DFT results

Compound; Symmetry; Case; lab value; Method; Result
ZnSc8Hf3Ti4N16; R3m; -; -; r²SCAN, from the optical spectrum; plasma frequency of the conduction electrons 3.90 eV
Pt₂SeS; #115; -; -; r²SCAN with the gap of HSE06, with independent particles; "193 nm k value of the film 1.54; refractive index n of the film at 193 nm 2.34"
BaZrTe₃; #62; -; -; r²SCAN+rVV10; "density 5.89 g cm⁻³; E_hull (compound itself excluded from the hull) 41 meV/atom; atomisation energy per atom 4.58 eV per atom"
Li3MgNiO2F3; I4mm; (110) surface; -; r2SCAN; surface energy σ 0.74 J/m²
Ag2B4O7; Fdd2; -; -; HSE06; ΔEf -1.95 eV per atom
Ca₃Mg₆SnGeSi₃ (101̄2); #173; -; -; r2SCAN; surface energy σ 0.94 J/m²
HgAsP; #20; temperature: 600, bands: hse06, carriers: holes, doping: 19; -; perturbation theory (r²SCAN); ε_inf specified in the AMSET settings 14.3
SiP; #160; -; SiP (Cmc21): volume = 20.64 Å³/atom (293 K, diffraction); r²SCAN+rVV10; atomic volume 20.6 A^3/atom
Ni₅Ge₃; #8; -; -; r2SCAN; atomic volume 12.3 A^3/atom
Mg₃HgS₄; #215; -; -; PBEsol, with HSE06's band energies; ambipolar electron-hole mobility 18 cm²/(V s)
YW₄C₄ (130); #87; -; -; r2SCAN; E_vac − EF 3.92 eV
Si₃As₂S₃; #44; -; -; r²SCAN+rVV10; ΔEf -0.40 eV per atom
Sr₃SnI₂; #12; temperature: 300; -; Boltzmann equation in PET-MAD, on a structure that the potential relaxed and DFT didn't; "MLIP-BTE fraction of phonon thermal conductivity arising from intermode tunneling at 300 K 35.53 %; Γ_4ph/Γ_total of heat-carrying modes (300 K, BTE, ML potential) 21.5 %; phonon mean-free-path at a normalised accumulated thermal conductivity of 0.5 at 300 K (Peierls–Boltzmann equation, ML interatomic potential) 3.6 nm; lattice thermal conductivity κa at 300 K (Boltzmann transport, ML potential) 0.38 W/(m·K); MLIP-based phonon thermal conductivity in the b direction at 300 K from Boltzmann transport theory 0.29 W/(m·K); c-axis κ_lat at 300 K from Boltzmann transport with a machine-learned force field 0.31 W/(m·K)"
MgPd₂Ag (213); #139; -; -; r2SCAN; surface energy σ 1.40 J/m²
Al₂O₃; #36; -; Al2O3 (phase not stated): band gap = 8.8 eV (direct); HSE06; theoretical electronic band gap 6.05 eV
La₂NiP₂; #194; -; -; r2SCAN; ΔEf -1.47 eV per atom